Calculated properties

CsCd2Se3 (Cm), no spin | r2SCAN+rVV10 | mean atomic volume 32.7 Å^3/atom
CuNb2CS2 (P3m1) | DFT-r2SCAN | mean atomic volume 14.7 Å^3/atom
K2CaSnI6 (P21/m) | DFT-r2SCAN | mean atomic volume 54.4 Å^3/atom
AgVF7 (Cmcm) | r2SCAN+U | mean atomic volume 14.4 Å^3/atom
SrBiO2I (C2/m) | r2SCAN+rVV10 | mean atomic volume 22.7 Å^3/atom; vs measured: SrBiO2I (Cmcm): volume 22.80 Å³/atom (diffraction)
La2Mn4Si3H2 (I4/mmm) | DFT-r2SCAN | mean atomic volume 17.1 Å^3/atom
AgVF6 (R-3) | DFT-r2SCAN | mean atomic volume 13.9 Å^3/atom
weberite-type Y3TaO7 (C2221) | r2SCANh | mean atomic volume 13.2 Å^3/atom; vs measured: volume 13.17 Å³/atom (diffraction)
CaV2O5 (Pmmn) | r2SCAN+rVV10 | mean atomic volume 12.2 Å^3/atom
Zr6Fe14Co8Zn (R3m) | DFT-r2SCAN | mean atomic volume 13.7 Å^3/atom
KTl2BiF6 (Fm-3m) | DFT-r2SCAN | mean atomic volume 21.1 Å^3/atom
Si3B7C3P7 (R3m) | DFT-PBE | mean atomic volume 11.4 Å^3/atom
CsAuAsSe3 (C2/m) | r2SCAN+rVV10 | mean atomic volume 30.7 Å^3/atom
half-Heusler MgAgSb | r2SCAN+rVV10 | mean atomic volume 22.7 Å^3/atom; vs measured: MgAgSb (I-4c2): volume 22.27 Å³/atom (diffraction)
ordered Cs0.5Rb0.5NbO3 (Amm2) | r2SCAN+rVV10 | mean atomic volume 14.5 Å^3/atom
Be5P4N10 (Cm) | DFT-PBE | mean atomic volume 8.5 Å^3/atom
Pb2FeCl2F4 (I4/mmm) | DFT-r2SCAN | mean atomic volume 18.4 Å^3/atom
LiNb3Br4 (P-1) | DFT-r2SCAN | mean atomic volume 23.6 Å^3/atom
Na2RuTeO6 (R3) | DFT-r2SCAN | mean atomic volume 12.6 Å^3/atom
NaBH4 (P42/nmc) | DFT-PBE | mean atomic volume 9.3 Å^3/atom
LiNi2FeO4 (I4/mmm) | r2SCAN+U | mean atomic volume 9.0 Å^3/atom
Zr3Ta2Si3 (P63/mcm) | DFT-PBE | mean atomic volume 17.9 Å^3/atom
Ac2AgO4 (I4/mmm) | DFT-r2SCAN | mean atomic volume 16.6 Å^3/atom
MgIr2O6 (P42/mnm) | DFT-r2SCAN | mean atomic volume 10.5 Å^3/atom